Computed values

(100)-oriented SmAsS surface in Pnma, outermost layer S, subsurface Sm / r2SCAN meta-GGA / surface energy 0.56 J/m2
K5AgO2S in P4/mmm, v(K) defect, crystallographic site 1a located at 0, 0, 0 / r2SCAN+rVV10 with HSE06 band edges (remark: further charges may be stable) / transition level above valence band (0/-1) 1.03 eV / transition level below conduction band (0/-1) 1.90 eV
rhombohedral LaFeO3 in R-3c / r2SCAN+U / formation energy -2.84 eV/atom; vs expt.: LaFeO3 (Pnma): formation enthalpy -1374 kJ/mol (298 K)
K2ThSeS2 in C2/m, Nb(Th) defect / r2SCAN+rVV10 with HSE06 band edges / transition level above valence band (-1/-2) 3.29 eV / transition level below conduction band (-1/-2) 0.38 eV
CaFe4O6 in Cmcm, (001) surface, ending in CaO over O, from the bulk band edges / r2SCAN+U / ionization energy 2.94 eV
Sr2Si2Se5 in P21/c, N on Se's site, site 4e at 0.09 0.08 0.94 / r2SCAN+rVV10 with HSE06 band edges (remark: further charges may be stable) / zero phonon line (electron capture at charge 0) 2.31 eV / relaxation energy (electron capture at charge 0) 0.64 eV / mean phonon energy (electron capture at charge 0) 22 meV / lower bound on the Huang Rhys factor (electron capture at charge 0) 29.5 / classical barrier to nonradiative capture (electron capture at charge 0) 1.09 eV / emission peak if radiative (electron capture at charge 0) 1.67 eV
rambergite (MnS), (10-10)-oriented surface, outermost layer MnS, subsurface MnS, from the bulk band edges / HSE06 hybrid DFT / ionization energy 6.87 eV
(10-11)-oriented Ca2MnPt3 surface in R-3m, outermost layer Pt, subsurface Ca and, on the other side, outermost layer Ca, subsurface MnPt2 / r2SCAN meta-GGA / mean surface energy 1.33 J/m² / mean tensile surface stress averaged over directions 1.7 N/m
(112)-oriented Ni2P2Se3S3 surface in P1, outermost layer S (out of PS), subsurface Se, Ni, P (out of PS) and S, from the bulk band edges / HSE06 hybrid DFT / electron affinity 3.73 eV
Sr3B2S6 in C2/c, N(S) defect, Wyck. 8f, x/a = 0.07, y/b = 0.2, z/c = 0.93 / r2SCAN with HSE06 band edges / unpaired electrons (charge +1) 0.00 / unpaired electrons (charge 0) 1 / unpaired electrons (charge -1) 0.00
UOF4 in R3m, (11-20) surface, ending in F over UOF2, from the bulk band edges / r2SCAN meta-GGA / electron affinity 7.52 eV
(110)-oriented Heusler Ru2MnGa surface, outermost layer Ru2MnGa, subsurface Ru2MnGa / r2SCAN meta-GGA / tensile surface stress averaged over directions 2.2 N/m
strontianite (SrCO3) in Pnma, (100) surface, ending in CO3 over 2 Sr, from the bulk band edges / HSE06 hybrid DFT / ionization energy 7.21 eV
NbS3 in P21/c, F on S's site, site 4e at 0.13 0.07 0.92 / HSE06 hybrid DFT (remark: further charges may be stable) / transition level above valence band (0/-1) 0.76 eV / transition level below conduction band (0/-1) 0.34 eV
Tb2SiCl2 in P-3m1, v(Tb) defect / HSE06 hybrid DFT (remark: 4f levels left out) / transition level above valence band (+3/+2) 0.03 eV / transition level below conduction band (+3/+2) 0.16 eV
CaBi2Ta2O9 in Cmc21, Sn(Bi) defect / HSE06 hybrid DFT / transition level above valence band (+1/-1) 2.47 eV / transition level below conduction band (+1/-1) 1.78 eV